First-principles data

Calculations on MgSc2CSb (space group P4/mmm) with SevenNet-0 (machine-learned potential) yield a lowest optical phonon frequency at Γ (imaginary shown as negative) of 95.55 cm-1.
With GGA-PBEsol, we obtain for Sc2N (space group P-3m1) (on the lattice of Sc2O) a lowest optical phonon frequency at Γ (imaginary shown as negative) of 221.0 cm-1.
Calculations on Pd7Y (space group Fm-3m) with HSE12 yield a lowest optical phonon frequency at Γ (imaginary shown as negative) of 80.53 cm-1.
With HSE, we obtain for VHfSi2O7 (space group C2) (at 3 GPa) a lowest optical phonon frequency at Γ (imaginary shown as negative) of 140.9 cm-1.
Calculations on AlCrH6 (space group R-3) with r²SCAN yield a lowest optical phonon frequency at Γ (imaginary shown as negative) of 278.6 cm-1.
With r2SCAN+D3(BJ), we obtain for SnCa3F2 (space group Cmcm) a lowest optical phonon frequency at Γ (imaginary shown as negative) of 49.58 cm-1.
Calculations on NiRhWV (space group Pmmm) with HSE yield a lowest optical phonon frequency at Γ (imaginary shown as negative) of 140.3 cm-1.
Calculations on chalcostibite CuSbS2 (space group Pnma) with r²SCAN yield a lowest optical phonon frequency at Γ (imaginary shown as negative) of 35.18 cm-1, an orientation-averaged phonon thermal conductivity at 300 K of 3.234 W m⁻¹ K⁻¹ and a mean phonon thermal conductivity κ_ph at 300 K, excluding phonon-isotope scattering of 3.244 W m⁻¹ K⁻¹. Experiment gives it a thermal conductivity of 1.5 W/(m K) (300 K).
With PET-MAD-S 1.6 (machine-learned potential), we obtain for Al2B3P4As (space group R3m) a lowest optical phonon frequency at Γ (imaginary shown as negative) of 87.20 cm-1.
With PET-MAD-S 1.6+D3(BJ) (machine-learned potential), we obtain for β-white P (at 1 GPa) a lowest optical phonon frequency at Γ (imaginary shown as negative) of 22.91 cm-1.
Calculations on GaPtV (space group P-62m) with MACE-MPA-0 (machine-learned potential) yield a lowest optical phonon frequency at Γ (imaginary shown as negative) of 44.44 cm-1.
With GGA-PBEsol, we obtain for Cs2Te5 (space group C2/m) a lowest optical phonon frequency at Γ (imaginary shown as negative) of 42.93 cm-1.
With DFT-LDA, we obtain for cubic Laves phase Cr2Ta a lowest optical phonon frequency at Γ (imaginary shown as negative) of 154.5 cm-1.
Calculations on KRbLaYTe4 (space group P2/m) with PET-OMat-S (machine-learned potential) yield a lowest optical phonon frequency at Γ (imaginary shown as negative) of 43.48 cm-1.
Calculations on Hf2CuH2 (space group I4/mmm) with SevenNet-0 (machine-learned potential) (remark: doubtful: it relaxed to a cell whose proportions differ from the given one's by over 8%) yield a lowest optical phonon frequency at Γ (imaginary shown as negative) of 64.85 cm-1.
With PET-OMat-S (machine-learned potential), we obtain for PdWHf2 (space group P4/mmm) a lowest optical phonon frequency at Γ (imaginary shown as negative) of 87.40 cm-1.
With HSE, we obtain for CoLa2Ge (space group R3m) (at the lattice parameters of La2CoSi) a lowest optical phonon frequency at Γ (imaginary shown as negative) of 65.46 cm-1.
With GGA-PBEsol, we obtain for Al2In2NAs3 (space group Cm) a lowest optical phonon frequency at Γ (imaginary shown as negative) of 42.86 cm-1.
Calculations on MgHg5Se2Te4 (space group Cm) (at 2 GPa) with r²SCAN yield a lowest optical phonon frequency at Γ (imaginary shown as negative) of 11.89 cm-1.
Calculations on orthorhombic perovskite InYO3 (biaxial ε_∥ = -1.6%, (010) plane) with GGA-PBEsol yield a lowest optical phonon frequency at Γ (imaginary shown as negative) of 66.17 cm-1, a direction-averaged optical dielectric constant of 4.625 and a n_avg (long-wavelength limit, mean over directions) of 2.151.
With r2SCAN+rVV10, we obtain for HfNb2Se5Te (space group Cm) a lowest optical phonon frequency at Γ (imaginary shown as negative) of 46.98 cm-1.
Calculations on ordered CaS0.2Te0.8 (space group I-4m2) with GGA-PBEsol yield a lowest optical phonon frequency at Γ (imaginary shown as negative) of 23.22 cm-1, a direction-averaged optical dielectric constant of 4.958, a n_avg (long-wavelength limit, mean over directions) of 2.227 and a Δn (n_e − n_o) of -0.042.
With HSE, we obtain for Pd5Co (space group Cmmm) a lowest optical phonon frequency at Γ (imaginary shown as negative) of 118.8 cm-1.
Calculations on gamma'-MoC (space group P6_3/mmc) with r²SCAN yield a lowest optical phonon frequency at Γ (imaginary shown as negative) of 147.4 cm-1.
With r²SCAN, we obtain for famatinite Cu3SbS4 (biaxial ε_∥ = +2.4%, (100) plane) a lowest optical phonon frequency at Γ (imaginary shown as negative) of 74.17 cm-1.
With GGA-PBEsol, we obtain for HgAgPSe4 (space group Pc) a lowest optical phonon frequency at Γ (imaginary shown as negative) of 30.19 cm-1.
With DFT-LDA, we obtain for PtSBr2 (space group P2_1/m) (biaxial ε_∥ = +1%, (100) plane) a lowest optical phonon frequency at Γ (imaginary shown as negative) of 49.19 cm-1.
Calculations on Na2AgCl3 (space group Immm) (+2% biaxial strain in the (001) plane) with HSE yield a lowest optical phonon frequency at Γ (imaginary shown as negative) of 48.18 cm-1.
Calculations on GaNb2TiC3 (space group R3m) with GGA-PBEsol yield a lowest optical phonon frequency at Γ (imaginary shown as negative) of 36.86 cm-1.
With r²SCAN, we obtain for MoP2 (space group C2/m) (biaxial ε_∥ = -3%, (001) plane) a lowest optical phonon frequency at Γ (imaginary shown as negative) of 190.5 cm-1.
Calculations on MgCu2SiSe4 (space group I-42m) with r²SCAN yield a lowest optical phonon frequency at Γ (imaginary shown as negative) of 62.20 cm-1.
With GGA-PBEsol, we obtain for PtLi2O2 (space group Immm) a lowest optical phonon frequency at Γ (imaginary shown as negative) of 149.4 cm-1, an orientation-averaged phonon thermal conductivity at 300 K of 11.80 W m⁻¹ K⁻¹ and a mean phonon thermal conductivity κ_ph at 300 K, excluding phonon-isotope scattering of 11.90 W m⁻¹ K⁻¹.